Simulation summary

According to DFT (PBE), Pb2ZrTiO6 (P4mm) has a volume per atom of 14.3 Å³ per atom. At the DFT (PBE) level, ReMoS3Te (P3m1) (-1.5% isotropic strain within the (0001) plane) shows a density of states within about 0.2 eV of the Fermi energy of 0.303 states/eV per atom. According to MACE-MPA-0+D3(BJ) (machine-learned potential), Al2NP (P-6m2) (remark: without LO-TO splitting) has a maximum zone-center phonon frequency (no LO-TO splitting) of 699 1/cm. At the DFT (r2SCAN) level, proustite Ag3AsS3 (-3.6% isotropic strain within the (0001) plane) shows a volume per atom of 21.5 Å³ per atom. In experiments on unstrained Ag3AsS3 (R3c), the volume is 20.85 Å³/atom (63 K, diffraction). According to PBE+U, VRu2YO7 (C2/c) has a volume per atom of 11.3 Å³ per atom. At the MACE-MPA-0 (machine-learned potential) level, SnZn2SeTe2 (Cm) shows a volume per atom of 31.4 Å³ per atom. According to hybrid DFT (HSE06), Al3NSb2 (I-4m2) (on the lattice of Al3NAs2) has a calculated energy gap of 0.00 eV. At the optB86b-vdW level, HfTi3O8 (C2/m) (-0.75% uniaxial strain along [001]) (remark: doubtful) shows an electron band mass of 0.95 m_0. At the BLYP level, MgZn2O3 (P3m1) (P3m1 order with 33% unlike pairs) shows an energy relative to the P3m1 ordering with 17% unlike pairs of -2.739 meV atom⁻¹. At the PET-OMat-S (machine-learned potential) level, zincblende SiC (+1.5% isotropic strain within the (110) plane) shows a volume per atom of 10.8 Å³ per atom. Experimentally, unstrained SiC (F-43m) has a volume of 10.35 Å³/atom (diffraction). According to DFT (PBE), LaSb2FeO6 (R3) (external pressure of 2.5 GPa) has a highest spin magnetic moment among all atomic sites of 4.098 μB. At the DFT (PBEsol) level, Ge5Si2C3 (Cm) shows a density of states within about 0.2 eV of the Fermi energy of 0.281 states/eV per atom. According to PBE+D3(BJ), ZrSeTe (P3m1) (remark: doubtful) has a volume per atom of 26.5 Å³ per atom. At the SCAN level, Ta2S3Se (P3m1) (remark: doubtful: it includes the strain energy of another functional's geometry) shows an E_form of -1.09 eV per atom. According to DFT (PBEsol), Al3CuIrMo3 (P3m1) (+1% isotropic strain within the (0001) plane) has a calculated energy gap of 0.00 eV. According to DFT (PBEsol), AlInYN3 (I4mm) has a calculated energy gap of 1.00 eV.